[PBEsol] C₆H₂₈N₆S₆Ge₂ in P1̄, #2: V/N = 10.4 Å^3/atom
[PBEsol] indium gallium sulfide InGaS₃ in P6₁, #169: V/N = 23.2 Å^3/atom
[MACE-MPA-0 (machine-learned potential)] Ru4Rh3Co in Pm, -0.8% biaxial strain in the (001) plane: V/N = 13.5 Å^3/atom
[PET-OMat-S (machine-learned potential)] yttrium manganese iron silicide YMnFeSi₂ in F222, #22, chemically ordered, F222: V/N = 15.3 Å^3/atom
[r2SCAN] chromium palladium boride Cr₂PdB₂ in Immm, #71 (remark: not the ground state; doubtful): V/N = 9.9 Å^3/atom
[PBEsol] Li7Mg5Ni4Ag2 in Cm, +1% biaxial strain in the (001) plane: V/N = 15.0 Å^3/atom
[PET-MAD-S 1.6 (machine-learned potential)] titanium niobium gallium carbide TiNbGaC in Pm, #6: V/N = 13.9 Å^3/atom
[PBEsol] ZnPb₂Ge₂O₇ in P4̄2₁m, #113: V/N = 15.1 Å^3/atom
[PET-OMat-S (machine-learned potential)] intermetallic CoPdNi₄ in Pm, #6: V/N = 11.6 Å^3/atom
[r2SCAN+D3(BJ)] antimony (Sb) in C2/m, #12: V/N = 30.7 Å^3/atom [experiment: Sb (R-3m): volume = 29.96 Å³/atom (4 K, diffraction)]
[PET-OMat-S (machine-learned potential)] molybdenum tungsten antimonide MoWSb₃ in Cm, #8, P = 4 GPa: V/N = 20.8 Å^3/atom
[PBEsol] ordered In₁.₇₅Al₀.₂₅NP in P3m1, #156: V/N = 19.5 Å^3/atom
[PET-OMat-S (machine-learned potential)] gallium aluminum arsenide Ga₂AlAs₃ in F222, #22: V/N = 19.2 Å^3/atom
[PET-OMat-S (machine-learned potential)] Fe₂YLaCGe₂ in Cm, #8, +1% axial strain in the [100] direction: V/N = 17.4 Å^3/atom
[PBEsol] Pb2Cr3As2O2 in I-4m2, -2% biaxial strain in the (001) plane: V/N = 16.6 Å^3/atom
[r2SCAN] kesterite CZTS, +0.8% biaxial strain parallel to (110): V/N = 20.0 Å^3/atom [experiment: unstrained Cu2ZnSnS4 (I-4): volume = 20.02 Å³/atom (293 K, diffraction)]